Task: estimate the DD-RSH-CAM with spin-orbit coupling result for K2NiF4-type Ba₂ZrS₄ (based on the r²SCAN-rVV10 crystal structure).
Answer: calculated bandgap 1.72 eV

Task: estimate the r2SCAN+D4 result for Ba2YGaTe5 (Cmc21).
Answer: ΔHf -1.55 eV atom⁻¹

Measurements on Cu2GeS3 (Cc) find a band gap of 1.59 eV (exciton photoluminescence).
Task: estimate the DD-RSH-CAM with spin-orbit coupling result for monoclinic Cu₂GeS₃ (Cc) (single point on the r2SCAN geometry).
Answer: calculated bandgap 1.49 eV

Task: estimate the r2SCAN result for L21 Ni₂HfGa.
Answer: energy of cohesion 5.18 eV atom⁻¹

Task: estimate the HSE06+D3 result for CdI2-type TiCl₂ (remark: it relaxed far from the starting structure; in its own antiferromagnetic order).
Answer: magnetic moment per atom 0.00 Bohr magnetons per atom

Q: What does PBE0 give for CsNbB2O6 (Pmn21) (on the r2SCAN structure)?
A: The calculated bandgap is 5.58 eV.

When Sb2Te3 (R-3m) is measured, the refractive index is 9 (trigonal).
Q: What does r2SCAN+rVV10 with independent particles and G0W0's gap give for tellurantimony (Sb₂Te₃) (based on the r²SCAN-rVV10 crystal structure) (remark: at long wavelengths)?
A: The n is 6.17 and the linear birefringence is 0.573.

When K2CrO4 (Pnma) is measured, a = 5.92 Å (oP28, on the paper's own axes).
Q: What does MS2 give for beta-K₂CrO₄?
A: The lattice constant a is 7.647 Å, the cell length b is 5.881 Å and the unit-cell parameter c is 10.387 Å.

Measurements on AgAlSe2 (I-42d) find a = 5.968, c = 10.77 Å (chalcopyrite, 298 K).
Task: estimate the PBEsol result for chalcopyrite AgAlSe₂ (I4̄2d).
Answer: lattice constant a 5.906 Å and unit-cell parameter c 11.034 Å

Q: What does TASK give for wurtzite-derived ZnSiN₂ (single point on the r2SCAN geometry)?
A: The calculated bandgap is 4.62 eV.

Task: estimate the rev-vdW-DF2 result for alpha-KYbW₂O₈.
Answer: V/N 13.1 Å^3/atom

Experimentally, CsGeB3O7 (Pna21) has a volume of 13.69 Å³/atom (293 K, diffraction).
Q: What does BEEF-vdW give for CsGeB3O7 (Pna21)?
A: The V/N is 14.7 Å^3/atom.